First-principles data

Calculations on the manganese germanide Mn7Ge (Fm-3m) with PET-OMat-S (machine-learned potential) (remark: without LO-TO splitting) yield a highest optical phonon frequency at Γ of 287 cm-1.
With vdW-DF2, we obtain for h-TiAl2 ((100) biaxial strain, ε = +0.75%) a volume per atom of 17 Å^3/atom. When unstrained TiAl2 (Cmmm) is measured, the volume is 16.09 Å³/atom (diffraction).
Calculations on BaAg2TiTeS2Se (P1) with DFT (LDA) yield an average electron effective mass of 1.30 m0.
With DFT (r2SCAN), we obtain for ordered SrMg0.5Hg1.5 (Cm) a volume per atom of 29 Å^3/atom.
Calculations on the hafnium iron hydride HfFeH (Pmma) with DFT (r2SCAN) yield a net spin moment of 0.3 μB per atom.
Calculations on intermetallic FePtPdNi (P2/m) with r2SCAN+rVV10 yield a theoretical bandgap of 0.0 eV.
With DFT (r2SCAN), we obtain for ordered In0.75Al0.25Sb (Amm2) (same cell size and shape as Ga3AlSb4) an average nearest-neighbor distance of 2.626 Å and an average distance from the In site to its 4 nearest neighbors of 2.692 Å.
With DFT (r2SCAN), we obtain for intermetallic Sc2FeCo3 (R-3m) ((0001) biaxial strain, ε = +0.8%) (remark: doubtful) a μ_orb of the most magnetic element of 0.037 Bohr magnetons, a strain energy per atom of 1.220 meV per atom and an avg. in-plane stress (+ = tension) of 1.915 GPa.
With PET-OMat-S+D3(BJ) (machine-learned potential), we obtain for ZrTeSe4 (C2/m) ((100) biaxial strain, ε = -3%) a strain energy per atom of 16.56 meV per atom and an avg. in-plane stress (+ = tension) of -3.536 GPa.
Calculations on the hafnium chromium niobium carbide HfCrNb2C4 (C2/m) with DFT-PBEsol yield a ΔEf of -0.5 eV atom⁻¹.
Calculations on TaRuCoGa (P-43m) with AM05 yield a near-Fermi-level density of states (DOS, window half-width ≈ 0.4 eV) of 0.569 states/eV per atom, a spin polarisation in the vicinity of the Fermi level of 8.34 % and a largest local spin magnetic moment μ_spin of 0.540 Bohr magnetons.
Calculations on Si (silicon) (I4/mmm) with HSE12s yield a near-Fermi-level density of states (DOS, window half-width ≈ 0.2 eV) of 0.357 states/eV per atom.
Calculations on Cs2AgCuTe2 (P-6m2) with AM05 yield a mh* (harmonic average over directions) of 0.179 m0, a polycrystalline shear modulus in the Voigt-Reuss-Hill approximation of 16.79 GPa, a polycrystalline Young's modulus (Hill) of 42.48 GPa, an elastic constant C11 of 70.07 GPa and an elastic constant C12 of 31.36 GPa.
Calculations on In3BAs4 (Imm2) with DFT (r2SCAN) yield a ΔEf of 0.1 eV atom⁻¹.
With SevenNet-0 (machine-learned potential), we obtain for Cs2RhBr5 (P4/mmm) a volume per atom of 40 Å^3/atom.
Calculations on SiI3At (Pmn2_1) with PET-MAD-S 1.6+D3(BJ) (machine-learned potential) yield a volume per atom of 43 Å^3/atom.